At the HSE06 level, Al2Ga3Zr3 (Pmmm) (biaxial ε∥ = -0.75%, (100) plane) shows an atomic volume of 18 A^3/atom.

According to r2SCAN, ordered Ta1.5Nb1.5W (Imm2) has an atomic volume of 17 A^3/atom.

At the PBEsol level, TiCuInCl6 (P312) (biaxial ε∥ = -0.75%, (0001) plane) shows an atomic volume of 25 A^3/atom.

At the MACE-MPA-0 (machine-learned potential) level, cubic trisilver phosphate (+1.6% strain applied along the [001] axis) shows an atomic volume of 14 A^3/atom. Experiment gives unstrained Ag3PO4 (P-43n) a volume of 13.68 Å³/atom (diffraction).

At the r2SCAN level, TaRb2FrTe4 (P-42m) (P222 configuration, 67% heteroatomic pairs) shows an atomic volume of 47 A^3/atom.

At the PBEsol level, AgSbS2 (R-3m) shows an atomic volume of 20 A^3/atom. Measurements on AgSbS2 (C2/c) find a volume of 23.17 Å³/atom (diffraction).

At the rev-vdW-DF2 level, TiHfS2Se2 (P-3m1) (biaxial ε∥ = +1%, (0001) plane) shows an atomic volume of 22 A^3/atom.

At the r2SCAN level, Ti2AlAuO6 (P4/mmm) (at a pressure of 9 GPa) shows an atomic volume of 11 A^3/atom.

According to PBEsol, InNi2U (Fm-3m) (biaxial ε∥ = +3.6%, (001) plane) has an atomic volume of 17 A^3/atom.

At the r2SCAN level, MnNiSi (P63/mmc) (remark: doubtful) shows an atomic volume of 12 A^3/atom.

At the r2SCAN+D3(BJ) level, C4H10Br2CuN10 (P-1) (at a pressure of 2 GPa) shows an atomic volume of 10 A^3/atom. Measurements on C4H10Br2CuN10 (P-1) at ambient pressure find a volume of 11.06 Å³/atom (295 K, diffraction).

According to HSE06, CoSb2-type iridium dinitride (-1% strain applied along the [010] axis) has an atomic volume of 9 A^3/atom.

According to PET-OMat-S (machine-learned potential), Ni5Co4Cu3 (Pmm2) has an atomic volume of 11 A^3/atom.

According to r2SCAN, CuNiRh6 (C2/m) has an atomic volume of 13 A^3/atom.

According to GFN1-xTB (tight binding), SnPb7Se8 (Fm-3m) (biaxial ε∥ = +1%, (001) plane) has an atomic volume of 26 A^3/atom.

At the rVV10 level, C8H26Al2N4 (P-1) (biaxial ε∥ = +2%, (001) plane) shows an atomic volume of 8 A^3/atom.